First-principles data

Task: estimate the DFT-PBEsol result for a sodium dopant on a barium site (Na_{Ba}) in BaZrO₃ (I4/mcm, #140) (Na doping level: 12.5%).
Answer: calculated largest energy gap near the Fermi level 3.353 eV and calculated electronic gap between occupied and empty levels 0.000 eV
Measurements on undoped BaZrO3 (cubic perovskite, Pm-3m) find a band gap of 5.33 eV.

Q: What does DFT-PBEsol give for a tin dopant on a bismuth site (Sn_{Bi}) in LiBaBi (P6₃/mmc, #194) (on 1 of 8 sublattice sites)?
A: The calculated largest energy gap near the Fermi level is 0.252 eV and the calculated electronic gap between occupied and empty levels is 0.000 eV.

Task: estimate the DFT-PBEsol result for Sb substituting for Ge in Sr2ZrGeO6 (Fm-3m) (1 in 4).
Answer: calculated largest energy gap near the Fermi level 3.089 eV and calculated electronic gap between occupied and empty levels 0.000 eV

Q: What does WC give for a neutral native astatine interstitial (Atᵢ) in SrRhO₆At (P312, #149) (27-atom supercell)?
A: The calculated largest energy gap near the Fermi level is 0.438 eV and the calculated electronic gap between occupied and empty levels is 0.000 eV.

Task: estimate the DFT-HSE06 result for a neutral vacant lutetium site (Va_{Lu}) in LuAlO₃ (Imma, #74) (40-atom supercell).
Answer: calculated largest energy gap near the Fermi level 4.686 eV, calculated electronic gap between occupied and empty levels 0.395 eV, total spin moment ms of the cell 3 μB and highest spin magnetic moment among all atomic sites 0.769 μB

Task: estimate the GW (G0W0 from r2SCAN) result for a manganese dopant on a scandium site (Mn_{Sc}) in ScAlO₃ perovskite (on 1 of 8 sublattice sites) (remark: doubtful).
Answer: calculated largest energy gap near the Fermi level 3.038 eV

Q: What does DFT (LDA) give for Bi substituting for Se in GeSe2 (I-42d) (1 in 32) (remark: doubtful)?
A: The calculated largest energy gap near the Fermi level is 0.540 eV.
When undoped GeSe2 (P21/c) is measured, the band gap is 2.74 eV (at an unstated temperature).

Task: estimate the DFT-r2SCAN result for a neutral native cesium interstitial (Csᵢ) in CsMg₄SbBi₂ (P4/mmm, #123) (32-atom supercell).
Answer: calculated largest energy gap near the Fermi level 0.596 eV and calculated electronic gap between occupied and empty levels 0.000 eV

Task: estimate the DD-r2SCANH result for Ru substituting for Rh in RhBO3 (R-3c) (1 in 8).
Answer: calculated largest energy gap near the Fermi level 1.989 eV, calculated electronic gap between occupied and empty levels 1.989 eV, total spin moment ms of the cell 1 μB and highest spin magnetic moment among all atomic sites 0.853 μB

Task: estimate the DFT-PBEsol result for a carbon dopant on a phosphorus site (C_{P}) in Al₂NP (Pmc2₁, #26) (C doping level: 6.25%) (remark: doubtful: the cell isn't fully relaxed).
Answer: calculated largest energy gap near the Fermi level 0.472 eV and calculated electronic gap between occupied and empty levels 0.000 eV

Q: What does HISS give for a 2D form of HfSe₃?
A: The calculated largest energy gap near the Fermi level is 1.588 eV and the calculated electronic gap between occupied and empty levels is 1.588 eV.

Task: estimate the N12-SX result for a neutral aluminum-on-indium antisite (Al_{In}) (site 1 of 2) in In₂GaAl₃P₆ (C2, #5) (36-atom supercell).
Answer: calculated largest energy gap near the Fermi level 2.454 eV and calculated electronic gap between occupied and empty levels 2.454 eV

Task: estimate the HSE06+D3(BJ) result for In3GaSe2S2 (P3m1).
Answer: calculated largest energy gap near the Fermi level 1.414 eV and calculated electronic gap between occupied and empty levels 1.414 eV

Q: What does DFT-PBEsol give for a boron dopant on a gallium site (B_{Ga}) (site 1 of 3) in Ga₂Al₂PAs₃ (Cm, #8) (B doping level: 12.5%)?
A: The calculated largest energy gap near the Fermi level is 1.071 eV and the calculated electronic gap between occupied and empty levels is 1.071 eV.

Q: What does GW (G0W0 from r2SCAN) give for a neutral vacant selenium site (Va_{Se}) (site 2 of 2) in ordered SrS₀.₂Se₀.₈ (I4/mmm, #139) (30-atom supercell)?
A: The calculated largest energy gap near the Fermi level is 1.789 eV and the calculated electronic gap between occupied and empty levels is 1.234 eV.

Q: What does DFT-r2SCAN give for Li₄OBr₂ (I4/mmm, #139)?
A: The calculated largest energy gap near the Fermi level is 5.389 eV and the calculated electronic gap between occupied and empty levels is 5.389 eV.

Task: estimate the DFT-r2SCAN result for a neutral vacant rubidium site (Va_{Rb}) (12-fold site) in Rb₃NaBe₂F₈ (P3̄m1, #164) (28-atom supercell).
Answer: calculated largest energy gap near the Fermi level 8.010 eV and calculated electronic gap between occupied and empty levels 0.000 eV

Task: estimate the r2SCAN+rVV10 result for an aluminum dopant on a silver site (Al_{Ag}) in AgBC₄N₄ (P4̄3m, #215) (on 1 of 4 sublattice sites).
Answer: calculated largest energy gap near the Fermi level 3.291 eV and calculated electronic gap between occupied and empty levels 0.000 eV

Task: estimate the r2SCAN+D3(BJ) result for Ge5Si (P-6m2).
Answer: calculated largest energy gap near the Fermi level 0.337 eV and calculated electronic gap between occupied and empty levels 0.337 eV

Task: estimate the B3LYP result for a nitrogen dopant on an oxygen site (N_{O}) (6-fold site) in Rb₂LaNb₂O₇Cl (P4/mmm, #123) (N doping level: 14.3%).
Answer: calculated largest energy gap near the Fermi level 0.484 eV and total spin moment ms of the cell 1 μB

Q: What does DD-PBE0 give for a neutral La vacancy in La2SeF2Cl2 (R-3m) (28-atom cell) (remark: doubtful: the cell, or its vacuum, may be too small for this result)?
A: The calculated largest energy gap near the Fermi level is 1.834 eV, the calculated electronic gap between occupied and empty levels is 1.834 eV, the total spin moment ms of the cell is 1 μB and the highest spin magnetic moment among all atomic sites is 0.728 μB.

Q: What does DD-RSH-CAM give for a bismuth dopant on a sulfur site (Bi_{S}) (site 2 of 2) in Ga₃Se₂S (P3m1, #156) (on 1 of 6 sublattice sites)?
A: The calculated largest energy gap near the Fermi level is 1.151 eV, the calculated electronic gap between occupied and empty levels is 0.121 eV and the highest spin magnetic moment among all atomic sites is 0.186 μB.

Q: What does WC give for Si substituting for Ga in GaBPAs (R3m) (under -1.2% of biaxial strain in the (0001) plane (on the ordered crystal's own axes), 1 in 7)?
A: The calculated largest energy gap near the Fermi level is 0.478 eV and the calculated electronic gap between occupied and empty levels is 0.000 eV.

Task: estimate the B3PW91 result for Ca₃C₃Cl₂ (Cmcm, #63).
Answer: calculated largest energy gap near the Fermi level 2.425 eV and calculated electronic gap between occupied and empty levels 2.425 eV